First-principles data

Within HISS, marcasite-type ruthenium diarsenide in No. 58 (on the r2SCAN structure) is found to have a computed smallest direct gap of 1.80 eV.

lawrencite (iron dichloride) (on the r2SCAN+U+rVV10 structure) was studied in HSE06 hybrid DFT (remark: on the structure from r²SCAN+U+rVV10, of the electrons alone, at long wavelengths), where its optical index n equals 1.83 and its birefringence δ equals 0.197. In experiments on FeCl2 (R-3m), the refractive index is 1.567 (lawrencite, at 589 nm).

tetragonal caesium superoxide was studied in DFT (PBE), where its lattice parameter a equals 4.464 Å. When it is measured, a = 6.28 Å (tetragonal, powder X-ray diffraction).

InSb2Se4Br in No. 12 was studied in HSEsol, where its computed energy gap equals 1.56 eV. In the lab, it shows a band gap of 1.35 eV (UV-vis diffuse reflectance).

Within r2SCAN+rVV10, Sr2CuO2Br2 in I4/mmm is found to have a computed smallest direct gap of 1.15 eV.

Within HSE06, corrected for spin-orbit coupling, hexagonal tungsten monocarbide is found to have an enthalpy of formation of -0.16 eV per atom. In the lab, it shows a formation enthalpy of -38.1 kJ/mol (hexagonal, 298 K, error above 10%).

Within LC-ωPBE, trigonal tellurium (on the r2SCAN+rVV10 structure) is found to have a computed energy gap of 4.59 eV. Experimentally, it has a band gap of 0.33 eV (single crystal, 10 K, absorption edge fitted with exciton theory).

Within optB88-vdW, Heusler Ni2TiGa in No. 225 is found to have an enthalpy of formation of -0.53 eV per atom. Measurements on it find a formation enthalpy of -170 kJ/mol (298 K, direct reaction calorimetry).

RbSc(SeO3)2 in P63mc was studied in revPBE+D3, where its lattice parameter a equals 5.668 Å and its c-axis length equals 12.192 Å. Measurements on it find a = 5.593, c = 12.233 Å (298 K, diffraction).

Within DFT-LDA, strontium iron arsenide (SrFe2As2) in No. 139 is found to have an average volume per atom of 16.8 Å^3/atom. In experiments on it, the volume is 19.04 Å³/atom (diffraction).

cubic Laves phase LuIr2 was studied in MS2, where its enthalpy of formation equals -0.76 eV per atom.

Within r2SCAN+D4, orthorhombic lanthanum gallium oxide is found to have a bulk modulus K of 184 GPa. When LaGaO3 (Pnma) is measured, the bulk modulus is 172 GPa (isothermal equation of state from diffraction to 2.2 GPa).

Within BLYP, Ti2InC in No. 194 is found to have a lattice parameter a of 3.191 Å and a c-axis length of 14.351 Å. As measured, Ti2InC (P63/mmc) has a = 3.133, c = 14.1 Å (211 MAX phase, hexagonal, powder, 300 K, synchrotron XRD).

Within LDA, Reuss's bound, as under hydrostatic pressure, AlB2-type MgB2 in P6/mmm is found to have a bulk modulus K of 155 GPa. In experiments on MgB2 (P6/mmm), the bulk modulus is 143.9 GPa (ceramic, resonant ultrasound spectroscopy).

Hf2Au in No. 139 was studied in SCAN, where its lattice parameter a equals 3.206 Å and its c-axis length equals 11.483 Å. Measurements on it find a = 3.231, c = 11.606 Å (X-ray powder diffraction).

ThCr2Si2-type LaPd2As2 was studied in optB88-vdW, where its lattice parameter a equals 4.361 Å and its c-axis length equals 10.476 Å.

Within LAK, zabuyelite (Li2CO3) in C2/c is found to have a lattice parameter a of 8.326 Å, a cell length b of 4.972 Å, a c-axis length of 6.125 Å and a β of 114.57 °. As measured, it has a = 8.345, b = 4.975, c = 6.16 Å (4 K, neutron powder diffraction, on the paper's own axes).

Within PBE0, Ba5(BO3)3F in No. 62 (on the r2SCAN structure) is found to have a computed smallest direct gap of 6.42 eV. In experiments on Ba5(BO3)3F (Pnma), the optical gap is 5.3 eV (orthorhombic, Sr5(BO3)3F type, single crystal, 300 K, optical absorption).

Within G0W0@PBE, Na2CdSnS4 in C2 (on the r2SCAN+rVV10 structure) is found to have a computed energy gap of 3.31 eV.

Co4Nb2O9 in No. 165 was studied in revPBE+D3 (remark: D3 may have made this false), where its enthalpy of formation equals -1.47 eV per atom.

Within rVV10, B1 praseodymium monoarsenide is found to have a lattice parameter a of 6.129 Å. In the lab, it shows a = 6 Å (NaCl type (B1)).

NaBaP3O9 in P212121 (on the r2SCAN structure) was studied in HSE06 hybrid DFT, where its computed energy gap equals 7.44 eV.

trilithium nitride (Li3N) in No. 191 was studied in rVV10, where its average volume per atom equals 11.0 Å^3/atom. As measured, Li3N (P6/mmm) has a volume of 11.36 Å³/atom (diffraction).

Within revPBE, Au2HfAl in No. 225 is found to have an average volume per atom of 18.4 Å^3/atom.

monoclinic digallium trisulfide was studied in r2SCAN+D3, where its maximum Gamma-point phonon wavenumber with the LO-TO correction equals 436 1/cm. As measured, Ga2S3 (γ, F-43m) has a zone-centre LO phonon of 10.8 THz (298 K, infrared reflectivity).

Zn2In2S5 in No. 160 was studied in r2SCAN0, where its average volume per atom equals 21.9 Å^3/atom. Measurements on it find a volume of 22.00 Å³/atom (diffraction).

Within revPBE+D3, Li2WO3(TeO3) in No. 14 is found to have a lattice parameter a of 5.373 Å, a cell length b of 12.902 Å, a c-axis length of 8.487 Å and a β of 125.15 °.

Within DFT-LDA, Ba(IO3)2·H2O in No. 15 is found to have an average volume per atom of 13.6 Å^3/atom. Experimentally, it has a volume of 14.91 Å³/atom (diffraction).

melonite (nickel ditelluride) was studied in PBE+D3 (remark: D3 may have made this false), where its lattice parameter a equals 3.846 Å and its c-axis length equals 5.106 Å. When it is measured, a = 3.86, c = 5.27 Å (single crystal, single-crystal X-ray diffraction).

Within vdW-DF3-opt2, TaFe2 in No. 194 is found to have a local spin moment on Ta of 0.08 Bohr magnetons and a local spin moment on Fe of 0.96 Bohr magnetons.

Within B3LYP, cubic CsPbCl3 in Pm-3m is found to have an elastic stiffness c33 of 46.0 GPa, an elastic stiffness c44 of 5.4 GPa and an elastic stiffness c66 of 5.4 GPa. In the lab, it shows a C44 of 5.04 GPa (by ultrasound).

Be2SiO4 in R-3 was studied in r2SCAN+rVV10, where its bulk modulus K equals 193 GPa. When it is measured, the bulk modulus is 201 GPa (phenakite, high-pressure diffraction).